Simulation summary

trigonal SnO₂ in P-3m1 by rev-vdW-DF2 => volume 13.5 Å³ per atom [measured: SnO2 (P42/mnm): volume = 11.92 Å³/atom (diffraction)]
rhombohedral RhNaSe₂ in R-3m by MN15 => theoretical band gap 2.98 eV